Computed values

CuMgNiSc in F-43m | MACE-MPA-0 (machine-learned potential) | volume per atom 15.8 A^3/atom
ZnIn3PTeSe3 in P1 | BEEF-vdW | volume per atom 29.9 A^3/atom
O4SnW in Pnna | r2SCAN meta-GGA | volume per atom 13.8 A^3/atom [measured: volume = 13.65 Å³/atom (diffraction)]
BiCaIn2 in C2/m | r2SCAN meta-GGA | volume per atom 28.1 A^3/atom
PbSb4SnZn2 in I-4 | DFT (PBEsol) | volume per atom 31.7 A^3/atom
VW in P4/nmm | optPBE-vdW | volume per atom 14.8 A^3/atom
Mn3Nb2V in P4/mmm, (110) plane strained biaxially by +1% | r²SCAN+rVV10 | volume per atom 13.4 A^3/atom
BiKLi2 in Pmmn | PBEsol+D3 | volume per atom 27.2 A^3/atom
InAl3P2As2 in P-4m2, +1% uniaxial strain along [110] | r2SCAN meta-GGA | volume per atom 22.9 A^3/atom
Si5Se7 in C2/m | SOGGA11 | volume per atom 19.3 A^3/atom
Ga3AlN4 in R3m | r²SCAN+D3(BJ)-ATM | volume per atom 11.1 A^3/atom
Al4AsP3 in P3m1 | SevenNet-l3i5+D3(BJ) (machine-learned potential) | volume per atom 20.8 A^3/atom